compound  space group  system  functional  volume [Å³ per atom]  expt.
Sc3SeP2  #71  -  WC  18.7  -
Ti4Ni4In2BiSb  #82  (001) in-plane biaxial strain of -1.5%  DFT-HSE06  16.9  -
TaWZr2C4  P2/m  -  DFT-HSE06  11.6  -
ilmenite MgTiO3  -  -  DFT-HSE06  10.2  volume = 10.25 Å³/atom (diffraction)